Simulation summary

- Ti5Cu in Cmmm: MACE-MPA-0 (machine-learned potential) (remark: doubtful: it relaxed to a cell whose proportions differ from the given one's by over 8%) V/N 16.1 Å3/atom
- Mg3BeP2O in P4/mmm: AM05 V/N 17.0 Å3/atom
- BaMn2Bi2 in I4/mmm, external pressure of 0.5 GPa: SevenNet-0 (machine-learned potential) (remark: doubtful: it relaxed to a cell whose proportions differ from the given one's by over 8%) V/N 28.4 Å3/atom
- AuPd2In in I4/mmm: r2SCAN V/N 16.7 Å3/atom
- Ni5Sn in Cmmm: r2SCAN V/N 11.9 Å3/atom
- ZrPbO4 in Cmmm: vdW-DF-cx V/N 13.8 Å3/atom
- RhSbS in P213: PET-MAD-S 1.6 (machine-learned potential) V/N 18.7 Å3/atom
- Pt3CuAl2 in P4/mmm: PBEsol V/N 13.9 Å3/atom
- Mg2SeTe in P3m1, (0001) plane strained biaxially by -0.5%: BLYP+D3(BJ) V/N 28.6 Å3/atom
- Na2MgZnSbAs in Pmm2: HSE06 V/N 24.2 Å3/atom
- Mg3Pt4Zn in I4/mmm: r2SCAN V/N 15.1 Å3/atom
- Li2YO6I in R-3, external pressure of 16 GPa: r2SCAN V/N 10.3 Å3/atom
- Si2Ge3C in Imm2: GFN1-xTB (tight binding) V/N 19.5 Å3/atom
- palladinite (PdO), +2% [001] uniaxial strain: optB86b-vdW V/N 12.6 Å3/atom; vs experiment: unstrained PdO (P42/mmc): volume = 12.23 Å³/atom (diffraction)
- Zr2AlIn in I4/mmm: PBEsol V/N 20.0 Å3/atom
- TiRuFeGe in F-43m, +3% [001] uniaxial strain: revTPSS V/N 12.8 Å3/atom